formula, symmetry, system, functional, remark, result, experiment
RhCo, P3m1, -, DFT (PBEsol), -, volume 12.1 Å³/atom, -
MgPtO2, R-3m, uniaxially strained by +3% along [11-20], SevenNet-0 (machine-learned potential), -, "energy relative to the unstrained cell 1.181 meV/atom; uniaxial stress, positive in tension 0.977 GPa", -
GeZnSSe, P-6m2, -, rev-vdW-DF2, -, hole mass (harmonic mean over directions) 0.677 m_e, -
GaN, P63/mmc, -, GW (G₀W₀@PBE), -, calculated band gap 2.41 eV, GaN (P63mc): band gap = 3.39 eV (bulk)
TiNiSi4, P4/mmm, -, DFT (PBE), -, density of states within about 0.2 eV of the Fermi level 0.354 states/eV per atom, -
Sn2CSi5, Cmm2, at 2 GPa, DFT (PBEsol), -, volume 19.8 Å³/atom, -
MoCrSi2, P21, -, vdW-DF, -, formation energy -0.09 eV/atom, -
AlSc2N3, P-3m1, -, DFT (PBE), -, volume 10.5 Å³/atom, -
RuB2-type OsB2, -, -, r2SCAN meta-GGA, -, volume 9.2 Å³/atom, volume = 9.14 Å³/atom (diffraction)
V2CO, P-6m2, -, DFT (PBE), -, volume 9.0 Å³/atom, -
Cs3LuBr6, Fm-3m, at 1.5 GPa, PET-OMAD-S (machine-learned potential), -, volume 39.9 Å³/atom, -
SiSe2, P3221, -, DFT (PBEsol), -, shear modulus (Hill average) 10.97 GPa; Young's modulus (Hill average) 29.08 GPa; elastic constant C11 37.30 GPa; elastic constant C12 25.42 GPa; elastic constant C13 9.28 GPa, -
La2TaNbN4, P-6m2, -, DFT (PBE), -, density 9.367 g/cm³; mean distance to the nearest neighbour 2.320 Å; lattice constant a 3.248 Å; lattice constant c 11.79 Å; mean distance from the La site to its 6 nearest neighbours 2.533 Å, -
Mn2Fe2PdNi3, P4mm, uniaxially strained by -1.5% along [001], DFT (PBEsol), -, volume 11.9 Å³/atom, -
Cu2CdTiTe4, I-42m, "+1% uniaxial strain along [110], other dimensions held", DFT (PBEsol), doubtful: the gap is so narrow that the bands may be inverted, hole mass (harmonic mean over directions) 0.438 m_e, -
GeSiO4, I41md, uniaxially strained by -1% along [110], DFT (PBEsol), -, "hole mass (harmonic mean over directions) 1.253 m_e; energy relative to the unstrained cell 0.658 meV/atom; uniaxial stress, positive in tension -2.142 GPa", -
Rb2CaH2Cl2, P4/mmm, -, SevenNet-l3i5+D3(BJ) (machine-learned potential), -, volume 28.8 Å³/atom, -
CaSc2Si2O8, P-3c1, -0.8% biaxial strain in the (0001) plane, rigid-ion Morse (force field), -, volume 14.6 Å³/atom, -
Ni2SiO4, Fd-3m, spins ferromagnetic, r2SCAN meta-GGA, -, largest spin moment on one atom 1.669 μB, "Ni2SiO4 (Pnma): ordered moment = 2.08 μB (for Ni, the larger of two sites' moments, at 2 K, by neutron diffraction, on a powder)"
Sc5YN6, P2/m, -, DFT (PBEsol), -, mean distance from the Y site to its 6 nearest neighbours 2.330 Å, -
TiMoTe4, -, "nanosheet, +2% uniaxial strain along the shortest lattice vector", DFT-LDA, doubtful, work function 5.22 eV, -
Al3Cu2, P-3m1, -, SevenNet-l3i5 (machine-learned potential), -, volume 14.9 Å³/atom, -
Mn2FeGe, Ama2, "ε = -4.5% along [001], all other strain components zero", DFT (PBE), -, mean distance to the nearest neighbour 2.412 Å; shortest distance from Mn to its first shell of neighbours 2.374 Å; longest distance from Mn to its first shell of neighbours 2.624 Å, -
SrAg4Bi2, R-3m, -, DFT (PBE), -, volume 25.3 Å³/atom, -